Calculated properties

Formula  Space group  Case  measured  Method  Result
niobium vanadium indium carbide (NbVInC)  P$\bar{3}$m1  -  -  r²SCAN  calculated band gap E$_{g}$ 0.0 eV
Rb2AgCuTe2  P-6m2  -  -  PET-MAD-S 1.6+D3(BJ) (machine-learned potential)  K$_{0}$ 29 GPa
In2AlP2As  I-4m2  at 3 GPa  -  SG4  atomic volume 23 A^3/atom
Sc$_{3}$AgIr$_{2}$ intermetallic  P$\bar{3}$m1  -  -  GGA-PBEsol  ΔE$_{f}$ -0.8 eV/atom
scandium indium nitride (ScIn$_{2}$N$_{3}$)  P$\bar{3}$m1  -  -  SOGGA  Debye characteristic temperature from elastic data 567.0 K
gallium aluminum nitride (Ga$_{4}$Al$_{3}$N$_{7}$)  R3m  -  -  r²SCAN  calculated E$_{g}$ (direct) 2.747 eV
Mn3GaC  Pm-3m  -  saturation moment per atom = 0.6622 μB (powder, in a saturating field, 4.2 K, high-field magnetisation)  HSE06  magnetization M 2.4 Bohr magnetons per atom
Ca4GaSb  P4/mmm  -  -  PET-MAD-S 1.6 (machine-learned potential)  lowest optical phonon frequency at Γ (imaginary shown as negative) 75.34 cm⁻¹